Simulation summary

Cu4KS3 (P4/mmm)
functional: r2SCAN+rVV10
cell volume per atom: 16.9 Å3/atom

Sr2ICl3 (P3m1)
functional: HSE06+D3
cell volume per atom: 31.4 Å3/atom

Zr5Sb3Se (P6_3/mcm)
functional: DFT-r2SCAN
cell volume per atom: 21.5 Å3/atom

LiPF6 (R-3)
functional: DFT-PBE
cell volume per atom: 12.0 Å3/atom

O1-NiO2
functional: DFT-r2SCAN
cell volume per atom: 10.2 Å3/atom

Pt2LaSi2 (P4/nmm)
functional: DFT-PBE
cell volume per atom: 18.5 Å3/atom

Ga4Ni8FeLa (I4/mcm)
functional: DFT-r2SCAN
cell volume per atom: 13.4 Å3/atom

Al2BaNaSi2 (P-3m1)
functional: DFT-r2SCAN
cell volume per atom: 25.6 Å3/atom

BiRb2BS4 (P2_1/m)
functional: DFT-r2SCAN
cell volume per atom: 28.6 Å3/atom

CrMnHgF6 (P4_2/mmc)
functional: DFT-PBE
cell volume per atom: 14.9 Å3/atom

Cu2KI3 (Cmc2_1)
functional: r2SCAN+rVV10
cell volume per atom: 34.1 Å3/atom

AuAgMg (P3m1)
functional: DFT-r2SCAN
cell volume per atom: 17.5 Å3/atom

Be4SrBaP4 (P4/mmm)
functional: DFT-r2SCAN
cell volume per atom: 17.5 Å3/atom

B1 AgCl
functional: DFT-PBE
cell volume per atom: 22.1 Å3/atom
measured: volume 21.33 Å³/atom (diffraction)

Pt4CuAl3 (Pbam)
functional: DFT-PBE
cell volume per atom: 14.6 Å3/atom

ReCr2Li4O7 (P1)
functional: r2SCAN+rVV10
cell volume per atom: 8.6 Å3/atom

Al2TeS2 (Cmc21)
functional: HSEsol
cell volume per atom: 25.0 Å3/atom

Mn2CuF6 (P4_2/mnm)
functional: r2SCAN+U
cell volume per atom: 12.7 Å3/atom

FeScO4H2 (Cc)
functional: r2SCAN+U
cell volume per atom: 8.9 Å3/atom

NbFe9O16 (P3m1)
functional: r2SCANh
cell volume per atom: 10.8 Å3/atom

TiO2 (C2/m)
functional: DFT-r2SCAN
cell volume per atom: 12.9 Å3/atom
measured: TiO2 (P42/mnm): volume 10.38 Å³/atom (diffraction)

AuTlS2 (P3_121)
functional: r2SCAN+rVV10
cell volume per atom: 23.1 Å3/atom

SbSBr (Pnma)
functional: optB86b-vdW
cell volume per atom: 26.6 Å3/atom
measured: volume 26.18 Å³/atom (diffraction)

FeNa3OCl4 (P2_1/m)
functional: r2SCAN+U
cell volume per atom: 22.4 Å3/atom